* wurtzite gallium phosphide (P63mc, No. 186): GGA-PBE theoretical band-gap energy 1.28 eV [experiment: GaP (P63mc): band gap = 2.19 eV (nanostructure, film, 10 K, photoluminescence excitation)]
* high quartz (silica): LAK theoretical smallest direct gap 6.136 eV [experiment: SiO2 (P42/mnm): optical gap = 8.75 eV (single crystal, 290 K, optical absorption threshold)]
* chalcopyrite cadmium silicon arsenide, +4.5% biaxial strain in the (001) plane: GGA-PBE lowest optical phonon frequency at Γ (imaginary shown as negative) 47.47 1/cm
* Ga2PAs (P-4m2, No. 115), on the lattice of Al2PAs: SevenNet-l3i5+D3(BJ) (machine-learned potential) bulk modulus B 72 GPa
* GaAlNSb (P3m1, No. 156): GGA-PBE theoretical density 5.345 g/cm^3, mean nearest-neighbour (NN) spacing 2.275 Å, unit-cell parameter a 3.160 Å, cell length c 16.70 Å, ⟨dNN⟩ (N site, 4-fold coordination) 1.933 Å
* SnGe7Pb4 (P3m1): PET-MAD-S 1.6 (machine-learned potential) bulk modulus B 47 GPa
* AgCuCoIn (F-43m, No. 216), at 10 GPa: GGA-PBEsol atomic volume 13.7 Å³/atom
* SnGe (F-43m, No. 216): GFN1-xTB (tight binding) atomic volume 28.3 Å³/atom
* K4BePAs (R3m, No. 160), +2.25% shear strain between [1-100] and [0001]: GLLB-SC theoretical smallest direct gap 3.229 eV
* ε-lutetium sulfide, +1% uniaxial strain along [11-20]: GGA-PBEsol (remark: doubtful) electron effective mass m* 0.85 mₑ
* Pt3Hg3Sn2 (Pm): PET-OMat-S (machine-learned potential) lowest optical phonon frequency at Γ (imaginary shown as negative) 37.57 1/cm
* Cu4CdCaSn2S8 (P-42m, No. 111): GGA-PBEsol theoretical smallest direct gap 0.189 eV
* rutile TiO2 (P42/mnm): GGA-PBE atomic volume 10.7 Å³/atom [experiment: volume = 10.39 Å³/atom (diffraction)]
* Hg4SSeTe2 (R3m): GGA-PBE (remark: doubtful) cell length c 44.35 Å
* In6AlAs4Sb3 (R3m, No. 160), -1% biaxial strain in the (0001) plane: GGA-PBE atomic volume 31.2 Å³/atom
* Ba2S3 (I41md), +4.5% uniaxial strain along [001]: GGA-PBEsol atomic volume 27.8 Å³/atom
* Cs2Ge2Br3I3 (Pmmm): GGA-PBE longest Br bond length in the first coordination shell 2.934 Å
* Rb2SbNbO6 (Fm-3m, No. 225): rSCAN electron effective mass m* 0.33 mₑ
* Na2NiO2 (Immm), +2% uniaxial strain along [100]: GGA-PBEsol lowest optical phonon frequency at Γ (imaginary shown as negative) 141.2 1/cm
* Mg2OsH6 (Fm-3m, No. 225), +1.5% biaxial strain in the (111) plane: revPBE theoretical smallest direct gap 3.354 eV
* Li2TaNbO6 (R3, No. 146): SevenNet-l3i5 (machine-learned potential) atomic volume 11.7 Å³/atom
* Pt2SSe3 (P-1, No. 2): optB88-vdW (remark: doubtful: it relaxed to a cell whose proportions differ from the given one's by over 8%) atomic volume 21.6 Å³/atom
* Ge3Si3N8 (C2, No. 5): PET-OMAD-S (machine-learned potential) polycrystalline shear modulus in the Voigt-Reuss-Hill approximation 119.4 GPa, Young's modulus E in the Hill approximation 303.5 GPa
* CuBiH4 (Cmmm, No. 65): DFT-LDA atomic volume 10.7 Å³/atom
* TiZrO4 (P-4m2, No. 115), at 4 GPa: SCAN theoretical band-gap energy 2.80 eV [experiment: TiZrO4 (alloy, Pbcn) at ambient pressure: band gap = 3.65 eV (diffuse reflectance at room temperature)]
* Ba2SrTi3O9 (P4mm): GGA-PBE electron effective mass m* 0.64 mₑ
* rutile tin dioxide (P42/mnm, No. 136), +1.5% biaxial strain in the (001) plane: DFT-LDA (remark: without LO-TO splitting) highest-frequency Γ mode without LO–TO splitting 731 1/cm [experiment: unstrained SnO2 (rutile, P42/mnm): highest zone-centre phonon = 776 cm⁻¹ (single crystal, B2g, Raman)]
* LiPO2H2 (C2/m, No. 12): PBE+D3(BJ) atomic volume 12.0 Å³/atom [experiment: volume = 12.86 Å³/atom (293 K, diffraction)]
* germanium telluride, sheet: GGA-PBEsol E_vac − E_CBM 3.47 eV
* PbSrTi2O6 (P-6m2, No. 187): BLYP (remark: doubtful: it includes the strain energy of another functional's geometry) formation energy -2.69 eV atom⁻¹
* AgCuIn2Se2S2 (P-4, No. 81), +1.6% biaxial strain in the (100) plane: PET-MAD-S 1.6 (machine-learned potential) atomic volume 24.7 Å³/atom
* ScTaAs2Cl2 (P2/m, No. 10): r²SCAN+rVV10 average DOS within approximately ±0.2 eV of the Fermi level 0.366 states/eV per atom